Calculated properties

compound  symmetry  case  method  remark  result  expt.
Ba2 Pd1 Te1  R-3m  -  PBEsol  -  mh* (harmonic average over directions) 0.213 mₑ  -
Au1 In3 P2 Te2  P-4m2  -  HSE06  -  calculated min. direct gap 0.169 eV  -
C2 Cr3  Cmcm  -  HISS  -  calculated band gap Eg 0.00 eV  C2 Cr3 (Pnma): band gap 0 eV (metallic, no gap)
Na4TiVF10  C2/m  -  MACE-MPA-0 (machine-learned potential)  without LO-TO splitting  top zone-centre optical mode 516 cm-1  -
Ba1 Pd2 Sb2 Zr1  P-3m1  -  PBEsol+DMFT  -  largest screened d-shell local moment in the paramagnetic phase 0.007 μ_B; highest instantaneous on-site magnetic moment of the d electrons 0.692 μ_B; ratio of the quasiparticle effective mass to the band mass 1.007  -
Ga2 Nb1 V2  P4/mbm  -  SCAN+rVV10  doubtful: it includes the strain energy of another functional's geometry  E_f -0.30 eV per atom  -
F1 La2 N1 Te1  C2/m  -  M06-HF  -  calculated band gap Eg 7.19 eV  -
Pd2 Te3  R-3m  -  PET-OMat-S (machine-learned potential)  -  volume 24.5 Å³ per atom  -
F6 Na1 Rh1  R-3  -0.5% biaxial strain in the (0001) plane  r2SCAN  -  cell length c 14.73 angstrom; mean nearest-neighbour distance 1.921 angstrom; shortest bond length from Na to its first coordination sphere 2.264 angstrom; longest Na–neighbour distance in the first coordination sphere 2.264 angstrom; ε⊥ (normal to the (0001) plane) 0.470 %  unstrained F6 Na1 Rh1 (R-3): a = 5.24, c = 14.62 Å (powder XRD)
O2 Sn1 Zn1  P4mm  -  r2SCAN+rVV10  -  DOS within ~0.4 eV of EF 0.147 states/eV per atom  -
Mn5Ge2  C2/c  -  HSE06  -  net magnetization 2.74 μ_B/atom  Mn5Ge2 (κ, low-temperature phase): saturation moment per atom 0.14 μB (100 K, N-type ferrimagnet, compensation point 395 K)
epsilon-Ag3Sn  Pmmn  +1.5% shear strain between [010] and [001]  r2SCAN  -  DOS within ~0.2 eV of EF 0.271 states/eV per atom; strain energy 0.362 meV per atom; τ 0.397 GPa  -
Cu1 Fe1 Pd1 Pt1  F-43m  -  PBEsol  -  E_f -0.11 eV per atom  -
TaCr3Al2C2  P3m1  -  r2SCAN+rVV10  -  DOS within ~0.2 eV of EF 0.651 states/eV per atom  -
Bi2 C2 Ga1 In1 O2  P3m1  -  PBEsol  -  elastic constant C13 86.95 GPa; elastic constant C33 231.5 GPa; elastic constant C44 46.17 GPa; ν (Hill average) 0.324; longitudinal sound velocity vl (polycrystalline) 4.742 km/s; transverse acoustic velocity vT in polycrystalline form 2.421 km/s  -
I2 Sr2 Te1  R-3m  -  MACE-MPA-0+D3(BJ) (machine-learned potential)  -  bulk modulus B0 21 GPa  -
Br2 Cl4 Cs1 Rb1  R-3m  -  r2SCAN  -  volume 32.2 Å³ per atom  -
Ni2BrCl3  P-1  P-1 order with 43% unlike pairs  rVV10  doubtful: it relaxed to a cell whose proportions differ from the given one's by over 8%  E_f -0.63 eV per atom  -
Fe1 O4 Y2  I4/mmm  -  SevenNet-l3i5 (machine-learned potential)  without LO-TO splitting  top zone-centre optical mode 701 cm-1  -
Al4 Ga1 Ir5  P4/mmm  -  PET-OMat-S (machine-learned potential)  without LO-TO splitting  top zone-centre optical mode 404 cm-1  -
Al4 Co2 Ni3 Pt3  Pm  at 5 GPa  PBEsol  -  DOS within ~0.4 eV of EF 0.784 states/eV per atom; degree of spin polarisation around EF -19.64 %; largest on-site spin moment 0.856 μ_B  -
Fe5 Mn2 Pt1  P4mm  -  PBEsol  -  E_f 0.03 eV per atom  -
Ba1 Zn2  Imma  -  r2SCAN  -  volume 25.7 Å³ per atom  -
O6 Ru1 Sr3  C2/m  -1.5% uniaxial strain along [100]  r2SCAN  -  volume 14.6 Å³ per atom  -